Benchmark for ScMn6Sn6 (P6/mmm)

Lattice constant a
- expt.: 5.489 Å
- expt.: 5.465 Å (powder X-ray diffraction)
- calculated, DFT-PBE: 5.407 Å
- calculated, DFT-PBEsol: 5.327 Å

Lattice constant c
- expt.: 8.961 Å (powder X-ray diffraction)
- calculated, DFT-PBE: 8.948 Å
- calculated, DFT-PBEsol: 8.795 Å